{"compound": "LiPSe2", "space_group": "C2/m", "method": "r2SCAN", "unit cell dimension a [angstrom]": 7.895, "b-axis length [angstrom]": 7.878, "unit-cell parameter c [angstrom]": 5.615, "ρ_calc [g/cm³]": 3.749, "mean nearest-neighbour distance [angstrom]": 2.392, "lattice parameter β (conventional cell) [°]": 96.50}
{"compound": "Ti₂Nb₃N₅ (titanium niobium nitride)", "space_group": "C2/m, monoclinic", "system": "+1% [100] uniaxial strain", "method": "r2SCAN", "unit cell dimension a [angstrom]": 10.40, "b-axis length [angstrom]": 3.037, "unit-cell parameter c [angstrom]": 7.502, "ρ_calc [g/cm³]": 7.185, "mean nearest-neighbour distance [angstrom]": 2.142, "minimum first-shell distance around Nb [angstrom]": 2.192}
{"compound": "Ca₃Sc₂Mn₁₇Ge₈ (calcium scandium manganese germanide)", "space_group": "Amm2, orthorhombic", "method": "PBE", "unit cell dimension a [angstrom]": 4.101, "b-axis length [angstrom]": 24.80, "unit-cell parameter c [angstrom]": 9.214}
{"compound": "ZrW₃TiC₅ (zirconium tungsten titanium carbide)", "space_group": "R3m, rhombohedral", "method": "PBEsol", "unit cell dimension a [angstrom]": 3.112, "unit-cell parameter c [angstrom]": 37.97, "ρ_calc [g/cm³]": 11.74, "mean nearest-neighbour distance [angstrom]": 2.176, "minimum first-shell distance around W [angstrom]": 2.160, "maximum first-shell W–neighbour separation r_max [angstrom]": 2.195}
{"compound": "CdZnW₂O₈ (cadmium zinc tungsten oxide)", "space_group": "P2, monoclinic", "system": "+1.5% equibiaxial strain in (010)", "method": "PBEsol", "unit cell dimension a [angstrom]": 4.911, "b-axis length [angstrom]": 5.741, "unit-cell parameter c [angstrom]": 5.079, "ρ_calc [g/cm³]": 7.811, "mean nearest-neighbour distance [angstrom]": 1.901, "minimum first-shell distance around Zn [angstrom]": 2.070}
{"compound": "Sc₂YAl₃O₉ (scandium yttrium aluminum oxide)", "space_group": "Cmmm, orthorhombic", "system": "under 6 GPa", "method": "PBE", "unit cell dimension a [angstrom]": 5.152, "b-axis length [angstrom]": 15.52, "unit-cell parameter c [angstrom]": 3.643, "ρ_calc [g/cm³]": 4.605, "mean nearest-neighbour distance [angstrom]": 1.920, "minimum first-shell distance around Al [angstrom]": 1.803}
{"compound": "PbSi₄C₇", "space_group": "P6̄, hexagonal", "system": "under 1 GPa", "method": "PBE+D3(BJ)", "unit cell dimension a [angstrom]": 5.328, "unit-cell parameter c [angstrom]": 6.394, "ρ_calc [g/cm³]": 4.265, "mean nearest-neighbour distance [angstrom]": 1.694, "minimum first-shell distance around Pb [angstrom]": 2.178, "maximum first-shell Pb–neighbour separation r_max [angstrom]": 2.178}
{"compound": "HfOs2", "space_group": "P63/mmc", "observed": "a = 5.184, c = 8.468 Å (C14)", "method": "r2SCAN", "unit cell dimension a [angstrom]": 5.176, "unit-cell parameter c [angstrom]": 8.538, "ρ_calc [g/cm³]": 18.74, "mean nearest-neighbour distance [angstrom]": 2.694, "minimum first-shell distance around Hf [angstrom]": 3.023, "maximum first-shell Hf–neighbour separation r_max [angstrom]": 3.202}
{"compound": "Ba₂Ni₅Ge₄ (barium nickel germanide)", "space_group": "C2/m, monoclinic", "system": "+1.6% equibiaxial strain in (010)", "observed": "Ba2Ni5Ge4 (C2/m): a = 12.523, b = 4.056, c = 9.503 Å (on the paper's own axes)", "method": "r2SCAN", "unit cell dimension a [angstrom]": 12.67, "b-axis length [angstrom]": 3.999, "unit-cell parameter c [angstrom]": 9.692, "ρ_calc [g/cm³]": 6.612, "mean nearest-neighbour distance [angstrom]": 2.518, "minimum first-shell distance around Ba [angstrom]": 3.392}
{"compound": "RbNaSe (rubidium sodium selenide)", "space_group": "F4̄3m, cubic", "method": "r2SCAN", "unit cell dimension a [angstrom]": 7.548, "ρ_calc [g/cm³]": 2.895, "mean nearest-neighbour distance [angstrom]": 3.268}
{"compound": "Cd₃ZnSSe₃", "space_group": "Cm, monoclinic", "system": "+1% equibiaxial strain in (001)", "method": "PBEsol", "unit cell dimension a [angstrom]": 15.67, "b-axis length [angstrom]": 4.192, "unit-cell parameter c [angstrom]": 7.196, "ρ_calc [g/cm³]": 5.360, "mean nearest-neighbour distance [angstrom]": 2.515, "minimum first-shell distance around Zn [angstrom]": 2.439}
{"compound": "VNbO₄ (vanadium niobium oxide)", "space_group": "Cmmm, orthorhombic", "method": "PBEsol", "unit cell dimension a [angstrom]": 6.568, "b-axis length [angstrom]": 6.661, "unit-cell parameter c [angstrom]": 2.954, "ρ_calc [g/cm³]": 5.341, "mean nearest-neighbour distance [angstrom]": 1.972, "minimum first-shell distance around V [angstrom]": 1.962}
{"compound": "SnPtS₂Se₂", "space_group": "P2/m, monoclinic", "method": "PBE+D3(BJ)", "unit cell dimension a [angstrom]": 5.420, "b-axis length [angstrom]": 3.734, "unit-cell parameter c [angstrom]": 6.404, "ρ_calc [g/cm³]": 6.866, "mean nearest-neighbour distance [angstrom]": 2.478, "lattice parameter β (conventional cell) [°]": 91.09}
{"compound": "ThSbTe", "space_group": "P4/nmm, tetragonal", "system": "+0.5% equibiaxial strain in (001)", "method": "r2SCAN", "unit cell dimension a [angstrom]": 4.472, "unit-cell parameter c [angstrom]": 9.134, "ρ_calc [g/cm³]": 8.751, "mean nearest-neighbour distance [angstrom]": 3.251, "minimum first-shell distance around Te [angstrom]": 3.312, "maximum first-shell Te–neighbour separation r_max [angstrom]": 3.356}
{"compound": "intermetallic Ru₅Pt₃", "space_group": "P6̄m2, hexagonal", "system": "+0.8% equibiaxial strain in (0001)", "method": "r2SCAN", "unit cell dimension a [angstrom]": 2.748, "unit-cell parameter c [angstrom]": 17.62, "ρ_calc [g/cm³]": 15.72, "mean nearest-neighbour distance [angstrom]": 2.658, "minimum first-shell distance around Pt [angstrom]": 2.739, "maximum first-shell Pt–neighbour separation r_max [angstrom]": 2.868}
{"compound": "ordered In₀.₅Al₀.₅P", "space_group": "P4̄m2, tetragonal", "system": "-1% equibiaxial strain in (001)", "method": "PBE", "unit cell dimension a [angstrom]": 4.003, "unit-cell parameter c [angstrom]": 5.790, "ρ_calc [g/cm³]": 3.646, "mean nearest-neighbour distance [angstrom]": 2.434, "minimum first-shell distance around P [angstrom]": 2.395, "maximum first-shell P–neighbour separation r_max [angstrom]": 2.550}
{"compound": "KNi₃F₇ (potassium nickel fluoride)", "space_group": "Imma, orthorhombic", "method": "PBE+U", "unit cell dimension a [angstrom]": 6.989, "b-axis length [angstrom]": 10.89, "unit-cell parameter c [angstrom]": 7.356}
{"compound": "NaAuC₂N₂", "space_group": "R3̄, rhombohedral", "system": "+1% equibiaxial strain in (0001)", "method": "r2SCAN", "unit cell dimension a [angstrom]": 6.541, "unit-cell parameter c [angstrom]": 25.44, "ρ_calc [g/cm³]": 4.312, "mean nearest-neighbour distance [angstrom]": 1.525, "minimum first-shell distance around C [angstrom]": 1.168, "maximum first-shell C–neighbour separation r_max [angstrom]": 1.168}
{"compound": "intermetallic Ti₂NbIr₂Ni", "space_group": "Pmma, orthorhombic", "method": "PBE", "unit cell dimension a [angstrom]": 13.43, "b-axis length [angstrom]": 2.915, "unit-cell parameter c [angstrom]": 4.577}
{"compound": "InB₂N₃", "space_group": "Cmc2₁, orthorhombic", "system": "-1.5% equibiaxial strain in (100)", "method": "PBEsol", "unit cell dimension a [angstrom]": 2.796, "b-axis length [angstrom]": 15.92, "unit-cell parameter c [angstrom]": 4.357, "ρ_calc [g/cm³]": 6.113, "mean nearest-neighbour distance [angstrom]": 1.649, "minimum first-shell distance around In [angstrom]": 2.090}
{"compound": "ReW₂O₉ (rhenium tungsten oxide)", "space_group": "P3̄m1, trigonal", "system": "-1% [112̄0] uniaxial strain", "method": "LDA", "unit cell dimension a [angstrom]": 5.339, "unit-cell parameter c [angstrom]": 6.570, "ρ_calc [g/cm³]": 7.191, "mean nearest-neighbour distance [angstrom]": 1.875, "minimum first-shell distance around Re [angstrom]": 1.869, "maximum first-shell Re–neighbour separation r_max [angstrom]": 1.871}
{"compound": "sulvanite Cu₃NbSe₄", "space_group": "P4̄3m, cubic", "observed": "a = 5.638 Å (X-ray diffraction)", "method": "PBE", "unit cell dimension a [angstrom]": 5.728, "ρ_calc [g/cm³]": 5.296, "mean nearest-neighbour distance [angstrom]": 2.465}
{"compound": "Zn₂HfSnN₄ (zinc hafnium tin nitride)", "space_group": "Pc, monoclinic", "system": "+1.5% [010] uniaxial strain", "method": "PBE", "unit cell dimension a [angstrom]": 5.470, "b-axis length [angstrom]": 6.892, "unit-cell parameter c [angstrom]": 5.902, "ρ_calc [g/cm³]": 7.223, "mean nearest-neighbour distance [angstrom]": 2.074, "minimum first-shell distance around N [angstrom]": 2.062}
{"compound": "intermetallic PtPdCd₂", "space_group": "C2/m, monoclinic", "method": "PBE", "unit cell dimension a [angstrom]": 9.116, "b-axis length [angstrom]": 3.018, "unit-cell parameter c [angstrom]": 5.275, "ρ_calc [g/cm³]": 12.26, "mean nearest-neighbour distance [angstrom]": 2.838, "lattice parameter β (conventional cell) [°]": 100.8}